DFT results

LuCo2Ge2 in Fmmm by r²SCAN => a 5.482 angstrom, b-axis lattice constant 5.483 angstrom, cell length c 9.995 angstrom, ρ 9.687 g/cm^3, average nearest-neighbor distance ⟨d_NN⟩ 2.444 angstrom, average nearest-neighbor distance around Lu (CN = 16) 3.089 angstrom
ordered InP0.2As0.4Sb0.4 in C2/m, +6.75% shear strain between [001] and [010] by PET-MAD-S 1.6 (machine-learned potential) => E_strained − E_unstrained 11.11 meV atom⁻¹, shear stress component 1.996 GPa
ordered Sn0.5Ge0.5Te1.25Se0.75 in P1 by r²SCAN (remark: doubtful: it relaxed to a cell whose proportions differ from the given one's by over 8%) => directionally averaged hole effective mass (harmonic mean) 0.306 mₑ, polycrystalline shear modulus in the Voigt-Reuss-Hill approximation 8.63 GPa, E_Hill 22.57 GPa, frequency of the highest optical mode at Γ in the computed cell 278.8 cm-1, mixing enthalpy with respect to P-42c SnGeSe4 and P-42c SnGeTe4 6.217 meV atom⁻¹, ν_H 0.307
S6Se2Sn3W in P3m1 by mBEEF => electronic DOS in a window of about ±0.4 eV centered on the Fermi energy 0.173 states/eV per atom
GaIn2N3 in Pm by r²SCAN (remark: doubtful: the gap is so narrow that the bands may be inverted) => electron effective mass 0.04 mₑ
LaNi4Sc in F-43m by r2SCAN+rVV10 => formation energy -0.34 eV per atom
Hf2O8SiTi in I-4m2 by r²SCAN => a 6.675 angstrom, cell length c 6.174 angstrom, ρ 6.772 g/cm^3, average nearest-neighbor distance ⟨d_NN⟩ 1.778 angstrom, shortest Ti nearest-neighbour distance 1.787 angstrom, distance from Ti to its farthest first-shell neighbor 1.787 angstrom
L12 GeMn3 in Pm-3m, +2% biaxial strain in the (001) plane by HSEsol (remark: doubtful) => lowest ω_opt(Γ) (< 0 if imaginary) 143.5 cm-1
HfRh2Zn in Pmmm by HSE06 => theoretical band gap 0.00 eV
Cd2S2TeZn in P3m1 by Stillinger-Weber (force field) (remark: without LO-TO splitting) => highest Γ-point phonon frequency 408 cm-1
Mo4V in R-3m by PET-OMat-S (machine-learned potential) (remark: without LO-TO splitting) => highest Γ-point phonon frequency 252 cm-1
silicon carbide (SiC) in P3m1, +1.5% uniaxial strain along [11-20] by AM05 => cell volume per atom 10.4 Å^3/atom; vs experimental value: unstrained SiC (27-layer polytype, R3m): volume 10.34 Å³/atom (diffraction)
AuCu3Sb4Sn4 in P-43m by HSE06 => cell volume per atom 24.0 Å^3/atom
Lu2NbVO8 in I-4 by optB88-vdW => theoretical band gap 2.92 eV
rhombohedral BiFeO3 in R3c, +1% biaxial strain in the (10-10) plane by PET-OMat-S (machine-learned potential) => lowest ω_opt(Γ) (< 0 if imaginary) 82.10 cm-1
MgPtO3 in Cmcm by MVS (remark: doubtful) => electron effective mass 1.20 mₑ
ordered In0.4Al0.6P in I-4m2 by PBEsol => shear sound speed (polycrystalline) 3.368 km/s, Debye temperature from elastic constants 397.3 K
ordered In0.2Ga0.6Al0.2As in R3m by rev-vdW-DF2 => cell volume per atom 24.9 Å^3/atom
CoMoRu4 in R3, +0.8% biaxial strain in the (0001) plane by PET-OMat-S (machine-learned potential) => cell volume per atom 13.7 Å^3/atom
AlIrMgZr in F-43m by TM => formation energy -0.62 eV per atom
CuO5Sr3Zn in Imm2 by r2SCAN-L => theoretical band gap 0.00 eV
B2O6PtSr in R-3 by r²SCAN => a 4.860 angstrom, cell length c 16.91 angstrom, ρ 5.767 g/cm^3, average nearest-neighbor distance ⟨d_NN⟩ 1.553 angstrom, shortest Sr nearest-neighbour distance 2.511 angstrom, distance from Sr to its farthest first-shell neighbor 2.511 angstrom
CsO8S2Y in P-3m1 by HSE06 => theoretical band gap 7.19 eV
Ti5Si in R32 by SevenNet-0 (machine-learned potential) (remark: without LO-TO splitting) => highest Γ-point phonon frequency 333 cm-1
RhSn in P213 by HISS => cell volume per atom 16.6 Å^3/atom; vs experimental value: volume 16.92 Å³/atom (diffraction)
CuScSi in P63/mmc, +1.6% biaxial strain in the (0001) plane, other dimensions held by r²SCAN => electronic DOS in a window of about ±0.2 eV centered on the Fermi energy 0.387 states/eV per atom, E_strained − E_unstrained 7.964 meV atom⁻¹, mean biaxial stress (tension positive) 4.905 GPa
CsHSe in P21/m by EV93 => mean electronic dielectric constant ε_∞ 2.758, n_∞ (orientational average) 1.661
In2GaAsSb2 in P-4m2, at 2 GPa by LDA => cell volume per atom 28.7 Å^3/atom
AlRh2Ta in Fm-3m by BEEF-vdW => formation energy -0.68 eV per atom
As2CuSn in I-42d by MACE-MPA-0 (machine-learned potential) => lowest ω_opt(Γ) (< 0 if imaginary) 65.56 cm-1
NbVW2 in Fm-3m by vdW-DF-C09 => cell volume per atom 15.5 Å^3/atom
ordered NbMoSe2.5Te1.5 in P3m1 by optB88-vdW (remark: doubtful: it includes the strain energy of another functional's geometry) => formation energy -0.56 eV per atom